When rock-salt RbF (Fm-3m) is calculated with DFT-PBEsol, the calculated band gap is 5.6 eV. When it is measured, the band gap is 10.0 eV (approximate value).
We ran PBE+D3 on SnSi3O8 (C2) and found that its calculated band gap is 3.6 eV.
When GePbSi2C3Sn (Cm) is calculated with DFT (LDA), the calculated band gap is 0.0 eV.
When the (010) surface of BaPSe3 (P21/c) (8.1 Å film) is calculated with HSE06@PBE (remark: doubtful: the step to a band edge, which was taken from another method's bands, may not hold here), the calculated band gap is 0.3 eV.
When cubic ceric oxide (111) (d$_{slab}$ = 12.5 Å) is calculated with DFT-HSE06, the calculated band gap is 3.5 eV. Experimentally, bulk CeO2 (fluorite, Fm-3m) has a band gap of 3.2 eV (single crystal, UV-visible absorption).
When SrLiAl (P63/mmc) is calculated with DFT-PBEsol, the calculated band gap is 0.0 eV.
We ran HSE06@PBE on C (carbon) (Fd$\bar{3}$m) and found that its calculated band gap is 5.2 eV. In the lab, it shows a band gap of 5.48 eV (diamond, CVD).
When FeCu$_{4}$Al$_{5}$ (010) (C2/m) (d$_{slab}$ = 6.0 Å) is calculated with DFT-PBEsol, the calculated band gap is 0.0 eV.
When Al2Cl5F (I4/mmm) is calculated with DFT-r2SCAN, the calculated band gap is 1.6 eV.
We ran DFT-r2SCAN on δ′-niobium(III) nitride (11$\bar{2}$0) (d$_{slab}$ = 8.9 Å) and found that its calculated band gap is 0.0 eV. Experimentally, bulk NbN (phase not stated) has a band gap of 0 eV (a metal, no gap).
We ran DFT-PBE on HfTiN$_{2}$ (10$\bar{1}$0) (P$\bar{3}$m1) (d$_{slab}$ = 10.5 Å) and found that its calculated band gap is 0.0 eV.
We ran HSE06@PBE on CdInAlO4 (R3m) and found that its calculated band gap is 2.4 eV.